ordered Hg0.75Zn0.25Te (I-42m) by Boltzmann equation in r²SCAN+rVV10 (remark: without scattering by electrons) -> ratio of the best direction's lattice thermal conductivity to the worst's at 300 K by the Boltzmann equation in r2SCAN 1.16, lattice thermal conductivity in its worst direction at 300 K by the Boltzmann equation in r2SCAN 0.55 W/(m K), mean lattice thermal conductivity in r2SCAN with dispersion forces at 300 K 0.61 W/(m K)
SrCaCoN2 (C2/m) by Boltzmann equation in r²SCAN (remark: without scattering by spins) -> ratio of the best direction's lattice thermal conductivity to the worst's at 300 K by the Boltzmann equation in r2SCAN 1.31, lattice thermal conductivity in its worst direction at 300 K by the Boltzmann equation in r2SCAN 3.96 W/(m K), mean lattice thermal conductivity in r2SCAN at 300 K 4.53 W/(m K)
CeOs4B4 (P42/n) by Boltzmann equation in r²SCAN (remark: without scattering by electrons or spins) -> ratio of the best direction's lattice thermal conductivity to the worst's at 300 K by the Boltzmann equation in r2SCAN 1.96, lattice thermal conductivity in its worst direction at 300 K by the Boltzmann equation in r2SCAN 12.12 W/(m K), mean lattice thermal conductivity in r2SCAN at 300 K 16.01 W/(m K)
AgZn2InPo4 (I-42m) by Boltzmann equation in r²SCAN (remark: without scattering by electrons) -> ratio of the best direction's lattice thermal conductivity to the worst's at 300 K by the Boltzmann equation in r2SCAN 1.17, lattice thermal conductivity in its worst direction at 300 K by the Boltzmann equation in r2SCAN 1.76 W/(m K), mean lattice thermal conductivity in r2SCAN at 300 K 1.96 W/(m K)
Ba4In2O (I41/amd) by Boltzmann equation in r²SCAN (remark: without scattering by electrons; metallic, and in good metals electrons carry most of the heat; the lattice part leaves out scattering by electrons, so may be too high) -> ratio of the best direction's lattice thermal conductivity to the worst's at 300 K by the Boltzmann equation in r2SCAN 1.50, lattice thermal conductivity in its worst direction at 300 K by the Boltzmann equation in r2SCAN 0.48 W/(m K), mean lattice thermal conductivity at 300 K by the Boltzmann equation in r2SCAN 0.64 W/(m K), mean lattice thermal conductivity in r2SCAN at 300 K in grains of 20 nm 0.473 W/(m K)
SrCa5O6 (C2/m) by Boltzmann equation in r²SCAN -> ratio of the best direction's lattice thermal conductivity to the worst's at 300 K by the Boltzmann equation in r2SCAN 1.15, lattice thermal conductivity in its worst direction at 300 K by the Boltzmann equation in r2SCAN 8.27 W/(m K), mean width of the phonons, as a share of their frequency, in r2SCAN at 300 K 1.9 %, mean lattice thermal conductivity at 300 K by the Boltzmann equation in r2SCAN 8.91 W/(m K)
Cu2SiTe3 (Cc) by Boltzmann equation in r²SCAN+rVV10 -> ratio of the best direction's lattice thermal conductivity to the worst's at 300 K by the Boltzmann equation in r2SCAN 1.07, lattice thermal conductivity in its worst direction at 300 K by the Boltzmann equation in r2SCAN 6.78 W/(m K), mean width of the phonons, as a share of their frequency, in r2SCAN with dispersion forces at 300 K 1.2 %, mean lattice thermal conductivity at 300 K by the Boltzmann equation in r2SCAN 6.99 W/(m K)
double perovskite Gd2ZnTiO6 by Boltzmann equation in r²SCAN (remark: without scattering by spins) -> ratio of the best direction's lattice thermal conductivity to the worst's at 300 K by the Boltzmann equation in r2SCAN 1.19, lattice thermal conductivity in r2SCAN at 300 K in the worst direction 3.26 W/(m K), mean lattice thermal conductivity at 300 K by the Boltzmann equation in r2SCAN 3.58 W/(m K)
Fe2SiS4 (iron silicon sulfide) (Pnma) by Boltzmann equation in r²SCAN (remark: without scattering by spins) -> ratio of the best direction's lattice thermal conductivity to the worst's at 300 K by the Boltzmann equation in r2SCAN 1.86, lattice thermal conductivity in its worst direction at 300 K by the Boltzmann equation in r2SCAN 2.00 W/(m K), mean lattice thermal conductivity at 300 K by the Boltzmann equation in r2SCAN 2.87 W/(m K), mean lattice thermal conductivity in r2SCAN at 300 K in grains of 50 nm 1.7 W/(m K)
Ga2BiSb (I-42d) by Boltzmann equation in r²SCAN+rVV10 (remark: without scattering by electrons) -> ratio of the best direction's lattice thermal conductivity to the worst's at 300 K by the Boltzmann equation in r2SCAN 1.16, lattice thermal conductivity in its worst direction at 300 K by the Boltzmann equation in r2SCAN 12.26 W/(m K), mean lattice thermal conductivity at 300 K by the Boltzmann equation in r2SCAN 13.57 W/(m K)
MgZn2Se3 (Cc) by Boltzmann equation in r²SCAN -> ratio of the best direction's lattice thermal conductivity to the worst's at 300 K by the Boltzmann equation in r2SCAN 1.14, lattice thermal conductivity in its worst direction at 300 K by the Boltzmann equation in r2SCAN 10.71 W/(m K), mean width of the phonons, as a share of their frequency, at 300 K by the Boltzmann equation in r2SCAN 0.85 %, mean lattice thermal conductivity at 300 K by the Boltzmann equation in r2SCAN 11.44 W/(m K), mean lattice thermal conductivity in r2SCAN at 300 K in grains of 20 nm 2.64 W/(m K) [experimental value: MgZn2Se3 (alloy, P63mc): thermal conductivity = 2.287 W/(m K) (295 K, photopyroelectric calorimetry)]
SmCrB4 (Pbam) by Boltzmann equation in r²SCAN (remark: without scattering by electrons or spins; metallic, and in good metals electrons carry most of the heat; the lattice part leaves out scattering by electrons, so may be too high) -> ratio of the best direction's lattice thermal conductivity to the worst's at 300 K by the Boltzmann equation in r2SCAN 1.34, lattice thermal conductivity in r2SCAN at 300 K in the worst direction 33.68 W/(m K), mean lattice thermal conductivity at 300 K by the Boltzmann equation in r2SCAN 38.66 W/(m K)